Compound & Space group & Case & Method & Remark & Calculated band gap [eV] & measured \\
\hline
magnesium cadmium mercury telluride Mg$_{2}$CdHgTe$_{4}$ & Cm & - & HSE06@PBE & - & 1.6 & - \\
(11$\bar{2}$0) hexagonal gallium(III) phosphide surface & - & film 7.7 angstroms in thickness & RPBE+D3 & - & 1.9 & GaP (P63mc): band gap 2.19 eV (nanostructure, film, 10 K, photoluminescence excitation) \\
indium gallium oxide InGaO$_{3}$ & Cm & - & mBJ & - & 3.2 & InGaO3 (β-Ga2O3 type, C2/m): band gap 3.3 eV (approximate) \\
SnSSe & P2$_{1}$/m & - & PBE+D3 & - & 0.6 & SnSSe (alloy, P-3m1): band gap 1.59 eV (nanostructure, diffuse reflectance) \\
BaCa2F6 & Immm & (010) surface, 5.8 Å film & PBE+D3 & - & 5.0 & - \\
strontium & - & (10-10) film, about 11 Å thick, with lead in place of the outermost strontium & DFT (PBEsol) & - & 0.0 & - \\
zinc indium gallium oxide Zn$_{2}$InGa$_{3}$O$_{8}$ & Cm & - & HSE06@PBE & - & 2.9 & - \\
beta-Ga2Se3 & Cc & (010) surface, 17.5 Å film & HSE06@PBE & - & 2.1 & bulk Ga2Se3 (β, Cc): band gap 1.98 eV (300 K, electrical) \\
indium gallium antimonide InGa$_{2}$Sb$_{3}$ & Imm2 & (010) surface, film 6.7 angstroms in thickness & PBE+D3(BJ) & doubtful: the gap is so narrow that the bands may be crossed or inverted & 0.1 & - \\
ScVC2 & R-3m & (11-20) surface, 6.1 Å film & RPBE & - & 0.0 & - \\
yttrium germanide YGe$_{3}$ & Cmcm & (001) surface, film 7.8 angstroms in thickness & DFT (PBEsol) & - & 0.0 & - \\
Ti2Ni2SnSi & Pmn21 & - & DFT (PBE) & - & 0.0 & - \\
(11$\bar{2}$0) CuPt-type GaInP$_{2}$ surface & - & film 8.0 angstroms in thickness & HSE06@PBE & - & 2.0 & bulk Ga0.5In0.5P (CuPt-ordered, R3m): band gap 1.85 eV (298 K, ordered alloy, smallest gap observed) \\
Al$_{6}$P$_{2}$As$_{3}$Sb & Cm & - & B3LYP & - & 2.2 & - \\
(11$\bar{2}$0) GaInPAs surface & P3m1 & film 4.1 angstroms in thickness & HSEsol & - & 2.4 & - \\
monoclinic TaBiBa$_{2}$O$_{6}$ & - & - & HSE06@PBE & - & 3.6 & TaBiBa2O6 (R-3): band gap 3.2 eV (film, 40 nm, optical absorption) \\
cobalt nickel ruthenium silicide CoNiRuSi$_{6}$ & Imm2 & - & DFT (PBEsol) & - & 0.0 & - \\
Pb$_{2}$Cs$_{2}$Br$_{5}$Cl & I4/mmm & - & HSE06@PBE & - & 2.2 & - \\
(10-10) CsI2Tl surface & P-3m1 & film thickness 18.0 Å & HSE06@PBE & - & 3.6 & - \\
(010) orthorhombic magnesium silicon nitride surface & - & film 9.7 angstroms in thickness & DFT (PBE) & - & 2.9 & bulk MgSiN2 (wurtzite-type superstructure, orthorhombic, Pna21): band gap 5.6 eV (powder, X-ray absorption and emission spectroscopy) \\
zinc blende gallium(III) arsenide & F$\bar{4}$3m & - & PBE0 & - & 1.9 & band gap 1.43 eV (bulk) \\
gallium aluminum nitride GaAl$_{3}$N$_{4}$ & Pmn2$_{1}$ & (100) surface, film 6.3 angstroms in thickness & PBE0@PBE & - & 4.5 & GaAl3N4 (alloy, P63mc): band gap 5.2 eV (film, doped, 295 K, photoluminescence) \\
CdMgSn2O6 & R3 & - & HSE06 hybrid DFT & - & 3.2 & - \\
Sn$_{4}$SSe$_{2}$Te & Pm & sheet, 2 ML & rev-vdW-DF2 & - & 0.5 & - \\
calcium cadmium fluoride CaCdF$_{4}$ & C2/m & (100) surface, film 6.2 angstroms in thickness & PBEsol+D3 & - & 4.5 & - \\
WC-type tantalum monocarbide & - & - & DFT (PBEsol) & - & 0.0 & - \\
Al$_{4}$GaAs$_{2}$P$_{3}$ & P1 & - & GW (G0W0 from PBEsol) & - & 2.1 & - \\
germanium oxide & P6$_{3}$/mmc & - & DFT (PBEsol) & - & 2.4 & GeO2 (rutile, P42/mnm): band gap 4.68 eV (10 K, optical absorption) \\
Ru$_{2}$Sb$_{2}$TeS & P2$_{1}$ & - & HSE06 hybrid DFT & - & 1.4 & - \\
(10$\bar{1}$0) hexagonal nickel monosulfide surface & - & film 8.8 angstroms in thickness & vdW-DF-C09 & - & 0.0 & bulk NiS (hexagonal NiAs-type, low-temperature phase, P63/mmc): band gap 0.15 eV (single crystal, optical reflectivity) \\
RhIrSr$_{2}$Ba$_{2}$O$_{8}$ & Amm2 & - & r2SCAN+rVV10 & - & 0.0 & - \\
yttrium bismuth chloride Y$_{3}$BiCl$_{12}$ & Im$\bar{3}$m & - & DFT-LDA & - & 3.4 & - \\